Calculated properties

We ran r2SCAN+rVV10 on ordered Zr0.5Ti0.5MoO5 (space group P-1, no. 2) and found that its mean atomic volume is 12.6 Å^3/atom. We ran r2SCAN+rVV10 on SrNi2Ge2 (space group I4/mmm, no. 139) (non-spin-polarized) and found that its mean atomic volume is 17.6 Å^3/atom. We ran r²SCAN on HfGe2 (space group Cmcm) and found that its mean atomic volume is 17.8 Å^3/atom. When it is measured, the volume is 18.03 Å³/atom (diffraction). We ran r²SCAN on TiTa2Au2C2 (space group R-3m, no. 166) and found that its mean atomic volume is 14.0 Å^3/atom. We ran r²SCAN on B2 NiSi and found that its mean atomic volume is 11.0 Å^3/atom. In the lab, NiSi (Pnma) shows a volume of 12.09 Å³/atom (diffraction). We ran r²SCAN on Li2TiGeO5 (space group P4/nmm) and found that its mean atomic volume is 10.7 Å^3/atom. When NaRhBi (space group I4/mmm, no. 139) is calculated with r2SCAN+rVV10, the mean atomic volume is 22.3 Å^3/atom. When Tc3RuO (space group P-3m1, no. 164) (non-spin-polarized) is calculated with r²SCAN, the mean atomic volume is 13.3 Å^3/atom. When MnPtCd (space group Imm2, no. 44) is calculated with r²SCAN, the mean atomic volume is 16.6 Å^3/atom. When Lu2AgO3(OH) (space group P21/m) is calculated with r²SCAN, the mean atomic volume is 13.8 Å^3/atom. When Y7TiGeW7O32 (space group P1, no. 1) is calculated with r2SCAN+U, the mean atomic volume is 12.5 Å^3/atom. When NaSc6N2 (space group P-3m1, no. 164) is calculated with r²SCAN, the mean atomic volume is 19.5 Å^3/atom. We ran r²SCAN on SnO (space group P213, no. 198) and found that its mean atomic volume is 18.2 Å^3/atom. As measured, SnO (P4/nmm) has a volume of 18.13 Å³/atom (296 K, diffraction). We ran r2SCAN+rVV10 on Mg3HfBe2B26 (space group P1, no. 1) and found that its mean atomic volume is 8.3 Å^3/atom. We ran r²SCAN on Ti2Ta3Hg2C4 (space group P-3m1, no. 164) and found that its mean atomic volume is 13.3 Å^3/atom. When Ca6Mg20In3H (space group R-3m, no. 166) (non-spin-polarized) is calculated with r²SCAN, the mean atomic volume is 24.8 Å^3/atom. We ran r²SCAN on Fe3GeSi3 (space group Pmma, no. 51) and found that its mean atomic volume is 11.4 Å^3/atom. When ScTiCN (space group P4/nmm, no. 129) is calculated with r²SCAN, the mean atomic volume is 10.8 Å^3/atom. When calcite-type VBO3 (space group R-3c, no. 167) is calculated with r2SCAN+U, the mean atomic volume is 9.0 Å^3/atom. In the lab, VBO3 (R-3c) shows a volume of 8.64 Å³/atom (diffraction). When La4Sc4PS10Cl (space group P1, no. 1) is calculated with r²SCAN, the mean atomic volume is 23.1 Å^3/atom. When LiSc2Hf4Hg2B12 (space group P-3m1, no. 164) is calculated with r²SCAN, the mean atomic volume is 11.5 Å^3/atom. We ran r²SCAN on Fe3Co4Zn (space group R-3m, no. 166) and found that its mean atomic volume is 11.3 Å^3/atom. When Nb3WB4 (space group Amm2) is calculated with r²SCAN, the mean atomic volume is 11.1 Å^3/atom. We ran r²SCAN on CdZnBe2O4 (space group Pc) and found that its mean atomic volume is 9.8 Å^3/atom.